Simulation summary

DFT (PBEsol) run on Hf2CoN [Cmcm], -2.4% uniaxial strain along [010] finished: electronic density of states near the Fermi level (within about 0.2 eV) = 0.695 states/eV per atom, strain-induced change in total energy = 6.572 meV/atom, applied uniaxial stress (σ > 0 for tension) = -6.338 GPa
AM05 run on In3 Sn1 Sr2 [Cm] finished: electronic density of states near the Fermi level (within about 0.2 eV) = 0.430 states/eV per atom
r2SCAN+rVV10 run on Fe1 Pb1 Ru1 Zr1 [F4̄3m] finished: electronic density of states near the Fermi level (within about 0.2 eV) = 0.195 states/eV per atom, average Fermi velocity = 1.686 10⁵ m/s
HSE06 hybrid DFT run on YRhPt [Imma] finished: electronic density of states near the Fermi level (within about 0.2 eV) = 0.690 states/eV per atom
DFT-LDA run on Ag1 In2 [Fm3̄m] finished: electronic density of states near the Fermi level (within about 0.2 eV) = 0.343 states/eV per atom, average Fermi velocity = 12.77 10⁵ m/s
HSE06 hybrid DFT run on C2 Hf1 Sc3 Sn2 [P3m1] finished: electronic density of states near the Fermi level (within about 0.2 eV) = 0.290 states/eV per atom
rev-vdW-DF2 run on C2 Ta3 V1 [Pm] finished: electronic density of states near the Fermi level (within about 0.2 eV) = 0.329 states/eV per atom
r2SCAN meta-GGA run on C1 O2 V6 [P3̄1m], on the lattice of Ti6CO2 finished: electronic density of states near the Fermi level (within about 0.2 eV) = 0.866 states/eV per atom
LDA (VWN)+SOC run on 2H-niobium disulfide, +2.4% biaxial strain in the (0001) plane, other dimensions held finished: electronic density of states near the Fermi level (within about 0.2 eV) = 1.004 states/eV per atom
N12 run on P1 Pb1 Sr1 [P4/nmm] finished: electronic density of states near the Fermi level (within about 0.2 eV) = 0.259 states/eV per atom
AM05 run on Co4 Fe1 Pd1 [P3m1], on the lattice of FeCo4Ni finished: electronic density of states near the Fermi level (within about 0.2 eV) = 1.079 states/eV per atom, spin polarization near EF = -55.16 %, highest spin moment of any atom = 2.246 μ_B
DFT (PBEsol) run on B1 Ba1 Ir2 P1 [I4mm] finished: electronic density of states near the Fermi level (within about 0.2 eV) = 0.242 states/eV per atom, Voigt–Reuss–Hill shear modulus = 67.65 GPa, Young's modulus E in the Hill approximation = 168.2 GPa, elastic stiffness c11 = 270.6 GPa, elastic stiffness c12 = 114.2 GPa, elastic stiffness c13 = 47.46 GPa
sX-LDA run on Ni1 Sb1 Sn1 [F4̄3m] finished: electronic density of states near the Fermi level (within about 0.2 eV) = 0.517 states/eV per atom, average Fermi velocity = 8.546 10⁵ m/s
DFT-LDA run on As1 Mo1 P1 [Cmc2₁], -1.5% biaxial strain in the (001) plane finished: electronic density of states near the Fermi level (within about 0.2 eV) = 0.161 states/eV per atom, strain-induced change in total energy = 7.844 meV/atom, mean in-plane stress σ∥ (positive = tensile) = -5.506 GPa
r2SCAN meta-GGA run on NbN (niobium nitride) [R3m] finished: electronic density of states near the Fermi level (within about 0.2 eV) = 0.409 states/eV per atom, average Fermi velocity = 3.471 10⁵ m/s, intraband plasma frequency ωp (isotropic average) = 3.785 eV, in-plane Drude plasma frequency = 4.334 eV, intraband plasma frequency ωp (E ∥ c) = 2.329 eV, ρ0λ averaged over transport directions = 15.83 10⁻¹⁶ Ω m²; vs observed: NbN (Fm-3m): plasma energy = 10.6 eV (film, ellipsometry), plasma energy = 9.15 eV (film, Drude-Lorentz fit to a published dielectric function)
HSE06 hybrid DFT run on Al2 Mo1 Rh1 Ru2 [P4mm] finished: electronic density of states near the Fermi level (within about 0.2 eV) = 0.399 states/eV per atom
r2SCAN meta-GGA run on Cu1 Gd1 Ge2 Mn1 [I4̄m2], -3.6% biaxial strain in the (100) plane finished: electronic density of states near the Fermi level (within about 0.2 eV) = 0.403 states/eV per atom, spin polarization near EF = -36.70 %, highest spin moment of any atom = 7.188 μ_B, strain-induced change in total energy = 31.52 meV/atom, mean in-plane stress σ∥ (positive = tensile) = -8.330 GPa
HSE06 hybrid DFT run on Cr1 Pt4 V1 [Pmmm], +3% uniaxial strain along [010], other dimensions held finished: electronic density of states near the Fermi level (within about 0.2 eV) = 0.505 states/eV per atom, spin polarization near EF = 22.22 %
HSE06 hybrid DFT run on C1 N4 Ti2 V3 [P6̄m2] finished: electronic density of states near the Fermi level (within about 0.2 eV) = 0.198 states/eV per atom, spin polarization near EF = 54.79 %, highest spin moment of any atom = 0.398 μ_B
WC run on Cu1 Ge1 Ta1 [P6₃/mmc], on the lattice of ZrCuGe finished: electronic density of states near the Fermi level (within about 0.2 eV) = 0.422 states/eV per atom
MS1 run on Mo1 Si2 V1 [Pmm2], on the lattice of TiMoSi2 finished: electronic density of states near the Fermi level (within about 0.2 eV) = 0.719 states/eV per atom, average Fermi velocity = 4.226 10⁵ m/s
rVV10 run on Se5 Sn3 Te1 [R3], on the lattice of Pt3TeSe5 finished: electronic density of states near the Fermi level (within about 0.2 eV) = 0.361 states/eV per atom
DFT (PBEsol) run on Al5 Ta3 [Pmmm] finished: electronic density of states near the Fermi level (within about 0.2 eV) = 0.498 states/eV per atom, Voigt–Reuss–Hill shear modulus = 77.75 GPa, Young's modulus E in the Hill approximation = 198.8 GPa, VRH Poisson's ratio = 0.279, speed of sound (longitudinal, polycrystalline) = 5.367 km s⁻¹, S-wave velocity of the polycrystalline material = 2.973 km s⁻¹
HSE06 hybrid DFT run on Ga1 Ir1 Ru1 V1 [F4̄3m] finished: electronic density of states near the Fermi level (within about 0.2 eV) = 0.518 states/eV per atom, spin polarization near EF = 95.86 %, Voigt–Reuss–Hill shear modulus = 147.3 GPa, Young's modulus E in the Hill approximation = 374.3 GPa, elastic stiffness c11 = 443.4 GPa, elastic stiffness c12 = 185.7 GPa